First-principles data

r2SCAN+rVV10 predicts that BaIn₂O₄ in R3̄m, No. 166 has a mean electron effective mass of 0.40 m_e.
AM05 gives Fe₈Co₄PbGe₃ in P4̄3m, No. 215 (remark: doubtful: it includes the strain energy of another functional's geometry) a formation energy of 0.0 eV/atom.
HSE06+D3 predicts that C₅₂H₃₂N₆ in P1̄, No. 2 (under 1.5 GPa) has a lattice constant a of 7.949 Å, a lattice constant b of 8.393 Å, a lattice constant c of 14.38 Å, a density of 1.461 g/cm³, a mean distance to the nearest neighbour of 1.161 Å and a shortest distance from C to its first shell of neighbours of 1.076 Å. When C52H32N6 (P-1) is measured, a = 8.654, b = 8.868, c = 14.316 Å (single crystal, 295 K, single-crystal X-ray diffraction, on the paper's own axes).
DFT-PBEsol predicts that Re₆IrCo in P4/mmm, No. 123 has a volume of 14 Å³/atom.
DFT (LDA) predicts that Pt₅NiZn₄ in P4/mmm, No. 123 has a density of states within about 0.2 eV of the Fermi level of 0.600 states/eV per atom, a spin polarisation near the Fermi level of -33.88 % and a largest spin moment on one atom of 0.550 μB.
DFT-r2SCAN predicts that YFe₂O₆ in P3̄1m, No. 162 has a net magnetic moment of 0.6 μB/atom.
GFN1-xTB (tight binding) gives B1 TiC (+1% axial strain along [110] at fixed cross-section) an energy relative to the unstrained cell of 1.470 meV/atom and a uniaxial stress, positive in tension of 4.413 GPa.
DFT-HSE06 gives ordered Zn₀.₄Hg₀.₆Te in I4̄m2, No. 119 (using the Cd₂Hg₃Te₅ cell parameters) a calculated band gap of 0.5 eV.
DFT-PBEsol gives RaSrCaFeS₆ in F4̄3m, No. 216 (FM state) a density of states within about 0.4 eV of the Fermi level of 0.774 states/eV per atom, a spin polarisation near the Fermi level of -36.50 % and a largest spin moment on one atom of 1.955 μB.
r2SCAN50 gives stannite Cu2HgSiTe4 in I-42m (-1% uniaxial strain along [100]) a calculated smallest direct gap of 2.993 eV.
DFT-r2SCAN gives In2AlPAs2 in Pm a lattice constant a of 7.211 Å, a lattice constant b of 4.166 Å, a lattice constant c of 10.23 Å, a density of 4.729 g/cm³, a mean distance to the nearest neighbour of 2.502 Å and a β of the conventional cell of 90.04 °.
RPA@r2SCAN predicts that LaC₂ in C2/m, No. 12 (remark: doubtful: it includes the strain energy of another functional's geometry) has a formation energy of -0.2 eV/atom. In the lab, LaC2 (I4/mmm) shows a formation enthalpy of -17 kcal/mol (298 K).
PET-OMat-S (machine-learned potential) gives Ba₂NiO₃F in P4/nmm, No. 129 a bulk modulus of 77 GPa.
PBEsol+U predicts that Ba2UNiO6 in Fm-3m has a calculated band gap of 2.7 eV.
DFT (LDA) gives CoPd₅ in Cmmm, No. 65 (spin spiral with a rotation angle of 120°) (remark: doubtful) an energy relative to the parallel start of 130.7 meV per Co atom.
MACE-MPA-0 (machine-learned potential) gives CaYCo₂Ga in Imm2, No. 44 a volume of 19 Å³/atom.
DFT-PBEsol gives Co₇Ge in Fm3̄m, No. 225 a formation energy of 0.0 eV/atom.
SCAN gives Au8SF6 in R-3 (remark: doubtful: it includes the strain energy of another functional's geometry) a formation energy of -0.5 eV/atom.
DFT-PBEsol gives Cr₂NiIr₅ in I4/mmm, No. 139 an elastic constant C13 of 220.5 GPa, an elastic constant C33 of 506.1 GPa, an elastic constant C44 of 245.3 GPa, a largest spin moment on one atom of 1.656 μB, a Poisson's ratio (Hill average) of 0.238 and a longitudinal speed of sound in a polycrystal of 5.791 km/s.
DFT-PBEsol gives CrMn₃S₆ in R3̄, No. 148 a lattice constant a of 5.689 Å, a lattice constant c of 15.99 Å, a density of 4.548 g/cm³ and a mean distance to the nearest neighbour of 2.293 Å.
SCAN+rVV10 gives Cu2CaSiTe4 in I-42m a calculated smallest direct gap of 1.554 eV.
rSCAN gives Au₂CdSiSe₄ in I4̄2m, No. 121 a volume of 25 Å³/atom.
DFT-PBEsol gives VAu₂ in Cmcm, No. 63 (+1.2% isotropic strain within the (010) plane) a lattice constant a of 8.518 Å, a lattice constant b of 4.743 Å, a lattice constant c of 4.836 Å, a density of 15.13 g/cm³, a mean distance to the nearest neighbour of 2.744 Å and a shortest distance from Au to its first shell of neighbours of 2.744 Å. Measurements on VAu2 (Cmcm) find a = 8.482, b = 4.81, c = 4.684 Å (diffraction, on the paper's own axes).
DFT-r2SCAN predicts that ordered Sc₀.₂₅In₀.₇₅N in P4̄3m, No. 215 has a calculated smallest direct gap of 1.429 eV.